Computed values

CHGNet 0.3.0 (machine-learned potential) predicts that w-boron nitride in No. 186 has a mean atomic volume of 6.0 Å³/atom. In experiments on BN (F-43m), the volume is 5.91 Å³/atom (diffraction). PBE predicts that Co1 Mn1 O1 S1 in No. 8 (+2% strain applied along the [010] axis) has a mean atomic volume of 13.8 Å³/atom. PET-OMat-S (machine-learned potential) predicts that MnFePd6 in P4/mmm has a mean atomic volume of 14.9 Å³/atom. PBE gives hexagonal Ag2O in P-3m1 a mean atomic volume of 14.7 Å³/atom. In the lab, Ag2O (Pn-3m) shows a volume of 17.98 Å³/atom (diffraction).